In the lab, TaSe2 (P63/mmc) shows a volume of 21.67 Å³/atom (diffraction). r2SCAN+rVV10 predicts that 4H(a)-TaSe2 has a volume of 22.3 Å³/atom.